Simulation summary

Cl2NbSe2Ta in P3m1, no. 156 by optB86b-vdW => mean atomic volume 20.6 Å3/atom
orthorhombic InS in Pnnm, no. 58 by rev-vdW-DF2 => mean atomic volume 23.7 Å3/atom [measured: volume = 23.29 Å³/atom (diffraction)]
La(HCO2)3 in R3m, no. 160 by r²SCAN+rVV10 => mean atomic volume 10.5 Å3/atom
AuCl4Cu in C2/c, no. 15 by rev-vdW-DF2 => mean atomic volume 23.6 Å3/atom
BCsOS in R3m, no. 160 by r²SCAN+rVV10 => mean atomic volume 25.5 Å3/atom
YbAg3 in Pmmn by DFT-PBE => mean atomic volume 20.9 Å3/atom
KNaPdTe2 in Cmc21, no. 36 by DFT (r2SCAN) => mean atomic volume 30.4 Å3/atom
CaCl4Hg in P-1, no. 2 by r²SCAN+rVV10 => mean atomic volume 26.9 Å3/atom
BiO12Pa3Y2 in Cmmm, no. 65 by DFT (r2SCAN) => mean atomic volume 13.1 Å3/atom
SbSrTl in Pnma, no. 62 by r²SCAN+rVV10 => mean atomic volume 33.6 Å3/atom
Ni4P2Y in P42/mnm, no. 136 by r²SCAN+rVV10 => mean atomic volume 12.6 Å3/atom
NaSeO2F in Cc by DFT (r2SCAN) => mean atomic volume 14.9 Å3/atom
Ba3TiSi2O9 in C2/c by r²SCAN+rVV10 => mean atomic volume 17.5 Å3/atom
O4PSb in P21/m, no. 11 by rev-vdW-DF2 => mean atomic volume 13.7 Å3/atom
BaClH in P4/nmm, no. 129 by rev-vdW-DF2 => mean atomic volume 22.8 Å3/atom [measured: volume = 23.32 Å³/atom (diffraction)]
AuKTe in P63/mmc, no. 194 by HSE06+D3 => mean atomic volume 28.6 Å3/atom [measured: volume = 30.36 Å³/atom (diffraction)]
Li2AuN in F-43m by DFT-PBEsol => mean atomic volume 11.2 Å3/atom
LaRhSi2 in Cmcm by DFT (r2SCAN) => mean atomic volume 19.3 Å3/atom
F6HgTa in C2/m, no. 12 by hybrid DFT (HSE06) => mean atomic volume 21.5 Å3/atom
BaGeSiZn2 in I4mm, no. 107 by DFT (r2SCAN) => mean atomic volume 21.0 Å3/atom
Cu2UO2Cl4 in I4/m by r²SCAN+D4 => mean atomic volume 22.4 Å3/atom
C3CoN3Ra3 in P63/m, no. 176 by DFT (r2SCAN) => mean atomic volume 22.1 Å3/atom
Ba4OBr6 in P63mc by r²SCAN+rVV10 => mean atomic volume 33.0 Å3/atom
RbCuSe in Cmcm by r²SCAN+rVV10 => mean atomic volume 35.0 Å3/atom
CaTe2Br in C2 by r²SCAN+rVV10 => mean atomic volume 33.1 Å3/atom
CaSn4 in I4/m, no. 87 by DFT (r2SCAN) => mean atomic volume 27.6 Å3/atom
HIn2Na4 in Pmmn, no. 59 by r²SCAN+rVV10 => mean atomic volume 24.6 Å3/atom
HgMgNa2Sb2 in P-4m2, no. 115 by DFT (r2SCAN) => mean atomic volume 27.8 Å3/atom
NbRu2Ti in R-3m, no. 166 by DFT-PBEsol => mean atomic volume 14.8 Å3/atom
RbVB2O6 in P21/c by DFT (r2SCAN) => mean atomic volume 15.4 Å3/atom
GeInLiS4 in Pc, no. 7 by r²SCAN+rVV10 => mean atomic volume 23.1 Å3/atom
AuH3Mg3Pt2 in Pmmm, no. 47 by DFT (r2SCAN) => mean atomic volume 12.2 Å3/atom